{"compound": "WTi₂Cr₂C₅", "space_group": "R3̄m", "system": "substitutional Bi on the W site, 1 in 4", "method": "vdW-DF2", "density of states within about 0.4 eV of the Fermi level [states/eV per atom]": 0.530, "spin polarisation near the Fermi level [%]": 27.61, "net spin moment of the cell [μB]": 10.42, "largest spin moment on one atom [μB]": 1.465}
{"compound": "Cu2HfS2Se", "space_group": "C2/m", "system": "(001) surface, 13.3 Å film", "method": "HSE12", "calculated band gap [eV]": 1.91}
{"compound": "α-nickel(II) molybdate", "method": "vdW-DF2", "largest spin moment on one atom [μB]": 1.531, "measured": "ordered moment = 1.45 μB (for Ni, 1.5 K, neutron powder diffraction)"}
{"compound": "Zr2TaGe6", "space_group": "C222", "method": "PET-MAD-S 1.6 (machine-learned potential)", "volume [Å³ per atom]": 17.5}
{"compound": "GaRu₄Y₄", "space_group": "C2/m", "method": "PBEsol", "formation energy [eV per atom]": -0.34}
{"compound": "Nb8V2Mo", "space_group": "C2/m", "system": "(100) surface, 7.5 Å film", "method": "HSE06", "work function [eV]": 4.01}
{"compound": "inverse perovskite PbBa₃O", "method": "N12", "shear modulus (Hill average) [GPa]": 26.47, "Young's modulus (Hill average) [GPa]": 63.69, "elastic constant C11 [GPa]": 65.22, "elastic constant C12 [GPa]": 21.05, "elastic constant C44 [GPa]": 29.87, "Poisson's ratio (Hill average)": 0.203}
{"compound": "HgSr₂AsSb(010) surface", "space_group": "Cmc2₁", "system": "16.7 Å film", "method": "HSE06", "ionization potential [eV]": 2.88}
{"compound": "ZnAuLaAs₂(112̄0) surface", "space_group": "P3m1", "system": "8.6 Å film", "method": "vdW-DF3-opt1", "electron affinity [eV]": 3.47}
{"compound": "CrRh8", "space_group": "I4/mmm", "system": "(100) surface, 8.0 Å film", "method": "PBEsol", "calculated band gap [eV]": 0.00}
{"compound": "cesium hexafluoroaurate(V) (CsAuF₆)", "space_group": "R3̄", "system": "(112̄0) face, 11.9 Å film", "method": "r2SCAN", "mean distance to the nearest neighbour [Å]": 2.056, "distance between the film's outermost nuclei [Å]": 10.82, "shortest distance between two atoms [Å]": 1.903}
{"compound": "Mo₂WTa₃(110) surface", "space_group": "P4/mmm", "system": "9.0 Å film", "method": "HSE06", "remark": "doubtful: it includes the strain energy of another functional's geometry", "surface energy [J/m²]": 3.03}
{"compound": "Mo₂TiHf₅C₄N₄", "space_group": "C2", "method": "r2SCAN", "density [g/cm³]": 11.32, "lattice constant a [Å]": 6.330, "lattice constant b [Å]": 9.047, "lattice constant c [Å]": 6.333, "β of the conventional cell [°]": 90.59, "mean distance from Ti to its 6 nearest neighbours [Å]": 2.220}
{"compound": "delafossite silver indium oxide", "system": "substitutional Ru on the Ag site, 1 in 7", "method": "r2SCAN", "remark": "doubtful: differences from other cells or methods may come from unequal k-meshes, smearings or other settings", "largest spin moment on one atom [μB]": 1.884}
{"compound": "PtSn₃S₇Te", "space_group": "R3m", "method": "r2SCAN", "volume [Å³ per atom]": 24.4}
{"compound": "Ba2Pt3Cu", "space_group": "R-3m", "method": "SevenNet-0 (machine-learned potential)", "shear modulus (Hill average) [GPa]": 27.03, "Young's modulus (Hill average) [GPa]": 73.80, "elastic constant C11 [GPa]": 145.0, "elastic constant C12 [GPa]": 85.96, "elastic constant C13 [GPa]": 65.03, "elastic constant C33 [GPa]": 113.7}
{"compound": "Mo₄Zr₄CN₇", "space_group": "Pm", "system": "neutral Zr monovacancy (site 2 of 4), 32-atom cell", "method": "r2SCAN", "mean outward shift of the defect site's first shell of neighbours [Å]": 0.086, "largest shift of a host atom [Å]": 0.292}
{"compound": "WMnAl₂O₈", "space_group": "Cmmm", "system": "substitutional Cd on the Al site, 1 in 4", "method": "r2SCAN", "net spin moment of the cell [μB]": 5.001, "largest spin moment on one atom [μB]": 2.571}
{"compound": "CaRu2BSnSi", "space_group": "P4mm", "method": "rSCAN", "density of states within about 0.4 eV of the Fermi level [states/eV per atom]": 0.277}
{"compound": "AlAgPtRu", "space_group": "F4̄3m", "method": "HLE17", "density of states within about 0.4 eV of the Fermi level [states/eV per atom]": 0.775}
{"compound": "Al₃CuPt₄Sr₂", "space_group": "P4̄m2", "system": "substitutional Zn on the Al site (4-fold site), 1 in 12", "method": "HSE12", "density of states within about 0.4 eV of the Fermi level [states/eV per atom]": 0.342}
{"compound": "Ta2Al", "space_group": "I41/amd", "system": "Ti substituting for Ta (next to 6 Al and 6 Ta), 1 in 16", "method": "PBEsol", "density of states within about 0.4 eV of the Fermi level [states/eV per atom]": 0.549}
{"compound": "PtSnS", "space_group": "Pca21", "method": "PBEsol", "volume [Å³ per atom]": 19.0}
{"compound": "NbRu2Al", "space_group": "Fm-3m", "system": "Cd substituting for Ru, 1 in 16", "method": "r2SCAN", "lattice constant a [Å]": 6.185, "mean distance from the doped site to its 8 nearest neighbours [Å]": 2.735, "change in volume per atom [%]": 1.435}